With r2SCAN+rVV10, we obtain for vacancy-ordered double perovskite Cs2ZrI6 a cell volume per atom of 43 Å³ per atom. With r2SCAN+rVV10, we obtain for CsAcO2 in P-3m1 a cell volume per atom of 23 Å³ per atom. Calculations on trigonal PbMg2I6 in P-3m1 with r2SCAN+rVV10 yield a cell volume per atom of 41 Å³ per atom. Calculations on rhombohedral ErNi3Al9 in R32 with r2SCAN meta-GGA yield a cell volume per atom of 16 Å³ per atom. Experiment gives ErNi3Al9 (R32) a volume of 16.05 Å³/atom (diffraction). Calculations on cubic PdInSn in F-43m with r2SCAN meta-GGA yield a cell volume per atom of 22 Å³ per atom. Calculations on monoclinic MgPt8Ag in C2/m with DFT (PBE) yield a cell volume per atom of 16 Å³ per atom. Calculations on monoclinic Rb2Zn3O4 in C2/c with r2SCAN+rVV10 yield a cell volume per atom of 15 Å³ per atom. Calculations on hexagonal Ba5P3Cl in P6_3/mcm with r2SCAN+rVV10 yield a cell volume per atom of 32 Å³ per atom. With r2SCAN meta-GGA, we obtain for trigonal Li3GdSi2 in P-3m1 a cell volume per atom of 18 Å³ per atom. With r2SCAN meta-GGA, we obtain for L12 TaIr3 in Pm-3m a cell volume per atom of 15 Å³ per atom. In experiments on it, the volume is 14.70 Å³/atom (diffraction). With r2SCAN+rVV10, we obtain for BaHBr in P4/nmm a cell volume per atom of 25 Å³ per atom. In the lab, it shows a volume of 25.30 Å³/atom (diffraction). Calculations on tetragonal AuThTe in P4/nmm with r2SCAN+rVV10 yield a cell volume per atom of 27 Å³ per atom. With DFT (PBE), we obtain for CuAl2-type AgIn2 a cell volume per atom of 23 Å³ per atom. Experiment gives it a volume of 22.17 Å³/atom (diffraction). With DFT (PBE), we obtain for BaCa2Mg3Si3 in P4/nmm a cell volume per atom of 25 Å³ per atom. Calculations on orthorhombic K2Li5Pt10 in Amm2 with DFT (PBE) yield a cell volume per atom of 19 Å³ per atom. With r2SCAN+rVV10, we obtain for Cs2ThI6 in P-3m1 a cell volume per atom of 47 Å³ per atom. With r2SCAN meta-GGA, we obtain for Ni5Bi2As4 in P-3m1 a cell volume per atom of 17 Å³ per atom. With r2SCAN meta-GGA, we obtain for monoclinic LaYAl2O6 in P2_1/m a cell volume per atom of 11 Å³ per atom. Calculations on NaSbF4 in Cmm2 with r2SCAN meta-GGA yield a cell volume per atom of 17 Å³ per atom. In the lab, NaSbF4 (P21/c) shows a volume of 15.83 Å³/atom (diffraction). With DFT (PBE), we obtain for cubic YRh3C in Pm-3m a cell volume per atom of 15 Å³ per atom. Calculations on orthorhombic Tb2Co2Al in Immm with r2SCAN meta-GGA yield a cell volume per atom of 19 Å³ per atom. With r2SCAN meta-GGA, we obtain for hexagonal YRe2 in P6_3/mmc a cell volume per atom of 19 Å³ per atom. With r2SCAN meta-GGA, we obtain for Nb8AsSe in Amm2 a cell volume per atom of 18 Å³ per atom. With r2SCAN meta-GGA, we obtain for tetragonal K2NiH4 in I4/mmm a cell volume per atom of 17 Å³ per atom. Calculations on tetragonal CaAu in I4_1/amd with DFT (PBE) yield a cell volume per atom of 26 Å³ per atom. With r2SCAN meta-GGA, we obtain for rhombohedral CuAsF6 in R-3 a cell volume per atom of 13 Å³ per atom. With r2SCAN+rVV10, we obtain for tetragonal LaLuGe in P4/nmm a cell volume per atom of 27 Å³ per atom. Calculations on PON in I212121 with DFT (PBEsol) yield a cell volume per atom of 13 Å³ per atom. With r2SCAN+rVV10, we obtain for KBaAs in F-43m a cell volume per atom of 39 Å³ per atom. Calculations on tetragonal AcAl2 in P4/nmm with r2SCAN meta-GGA yield a cell volume per atom of 27 Å³ per atom. Calculations on tetragonal CsBaRu4P4 in P4/mmm with DFT (PBE) yield a cell volume per atom of 22 Å³ per atom. With r2SCAN meta-GGA, we obtain for orthorhombic Na3BaH5 in Cmcm a cell volume per atom of 16 Å³ per atom.